Crystal & Space group & System & lab value & Method & Result \\
\hline
V2WC3 & I4/mmm & - & - & MACE-MPA-0 (machine-learned potential) & stiffness matrix element C44 108.6 GPa \\
In2SeS & P63mc & - & - & PET-OMat-S+D3(BJ) (machine-learned potential) & stiffness matrix element C44 8.77 GPa; Poisson's ratio ν$_H$ in the Hill approximation 0.304 \\
HfSi$_5$N$_8$ & I-4, no. 82 & - & - & PET-MAD-S 1.6 (machine-learned potential) & stiffness matrix element C44 138.4 GPa \\
ZnMgSe$_2$ & P3m1, no. 156 & - & - & SevenNet-l3i5 (machine-learned potential) & stiffness matrix element C44 14.62 GPa \\
Ti4VN5 & R-3m & - & - & GFN1-xTB (tight binding) & stiffness matrix element C44 103.6 GPa; Poisson's ratio ν$_H$ in the Hill approximation 0.311; longitudinal wave speed c$_L$ in a polycrystal 7.708 km/s; aggregate shear-wave velocity V$_S$ 4.037 km/s; elastic Debye temperature θ$_D$ 655.1 K \\
SnSi$_2$Ge$_3$ & I-4m2, no. 119 & - & - & MACE-MPA-0 (machine-learned potential) & stiffness matrix element C44 33.74 GPa \\
AgNi$_2$Ge & Fm-3m, no. 225 & at the lattice parameters of Ni$_2$ZnGe & - & r²SCAN & stiffness matrix element C44 59.15 GPa; maximum atom-resolved spin moment 0.000 Bohr magnetons; Poisson's ratio ν$_H$ in the Hill approximation 0.441 \\
Ga$_2$Ni$_2$LuC & I4/mmm, no. 139 & - & - & SevenNet-0 (machine-learned potential) & stiffness matrix element C44 37.67 GPa; Poisson's ratio ν$_H$ in the Hill approximation 0.356 \\
LaIn$_3$ & P4/mmm, no. 123 & at the lattice parameters of Li$_3$La & unstrained LaIn3 (AuCu3 type, Pm-3m): Debye temperature 170 K (calorimetric, fit to heat capacity over 7-300 K) & GGA-PBE & stiffness matrix element C44 18.29 GPa; Poisson's ratio ν$_H$ in the Hill approximation 0.302; longitudinal wave speed c$_L$ in a polycrystal 3.444 km/s; aggregate shear-wave velocity V$_S$ 1.836 km/s; elastic Debye temperature θ$_D$ 203.9 K \\
GaAl$_3$As$_4$ & P3m1, no. 156 & - & - & GFN1-xTB (tight binding) & stiffness matrix element C44 23.17 GPa; Poisson's ratio ν$_H$ in the Hill approximation 0.307; Vickers hardness predicted by an empirical model 4.324 GPa; longitudinal wave speed c$_L$ in a polycrystal 4.943 km/s; aggregate shear-wave velocity V$_S$ 2.609 km/s; elastic Debye temperature θ$_D$ 308.9 K \\
AlYN$_2$ & P4/mmm, no. 123 & - & - & PET-MAD-S 1.6 (machine-learned potential) & stiffness matrix element C44 146.4 GPa; Poisson's ratio ν$_H$ in the Hill approximation 0.185; longitudinal wave speed c$_L$ in a polycrystal 8.532 km/s; aggregate shear-wave velocity V$_S$ 5.303 km/s; elastic Debye temperature θ$_D$ 759.0 K \\
SnNiZr & P-62m, no. 189 & - & SnNiZr (F-43m): Debye temperature 398 K (from elastic constants, speeds of sound); SnNiZr (half-Heusler, F-43m): Poisson's ratio 0.262 (polycrystal, PECS sintered) & SevenNet-0 (machine-learned potential) & stiffness matrix element C44 30.49 GPa; Poisson's ratio ν$_H$ in the Hill approximation 0.407; longitudinal wave speed c$_L$ in a polycrystal 4.368 km/s; aggregate shear-wave velocity V$_S$ 1.726 km/s; elastic Debye temperature θ$_D$ 221.9 K \\